Calculated properties

| formula | symmetry | system | method | result | observed |
|---|---|---|---|---|---|
| columbite TiO₂ | - | (001) facet, 4.9 Å thin film | SCAN | ionisation energy 7.37 eV | TiO2 (P42/mnm): ionisation energy = 7.57 eV (single crystal, (001) face, UPS work function plus XPS valence-band edge) |
| Pt₂SSe₃ | Pm, No. 6 | 2D slab, 1 ML | r2SCAN+D3(BJ) | cleavage energy 0.43 J/m² | - |
| rock-salt NaCl | - | (001) facet, 5.6 Å thin film | SCAN | theoretical bandgap energy 5.93 eV | bulk NaCl (Fm-3m): band gap = 8.9 eV |
| rock-salt ScN | Fm3̄m, No. 225 | (001) facet, 6.7 Å thin film | DFT-LDA | work function Φ 3.80 eV | - |
| rhombohedral LaGaO3 | R-3c | - | GGA-PBE | atomic volume 12.2 Å³ per atom | volume = 11.91 Å³/atom (diffraction) |
| Cu | Fm3̄m, No. 225 | (001) facet, 8.9 Å thin film | PET-MAD-S 1.6 (machine-learned potential) | surface formation energy 1.77 J/m² | Cu (Fm-3m): mean surface energy = 1.65 J/m² |
| In₂GaAlAsP₃ | Cm, No. 8 | - | PET-OMAD-S (machine-learned potential) | Voigt–Reuss–Hill shear modulus 33.31 GPa; Hill-averaged Young's modulus 86.02 GPa; energy of mixing ΔE_mix (reference states: In₂GaAlAs₄ and In₂GaAlP₄, both in space group Cm) 1.568 meV/atom; ν_H 0.291; Vickers hardness predicted by an empirical model 5.030 GPa; polycrystalline longitudinal elastic wave velocity v_l 5.072 km s⁻¹ | - |
| PbFCl-type CaFBr | P4/nmm | - | r2SCAN meta-GGA | theoretical maximum bandgap in the neighbourhood of the Fermi energy 5.835 eV; theoretical occupied-unoccupied gap 5.835 eV | - |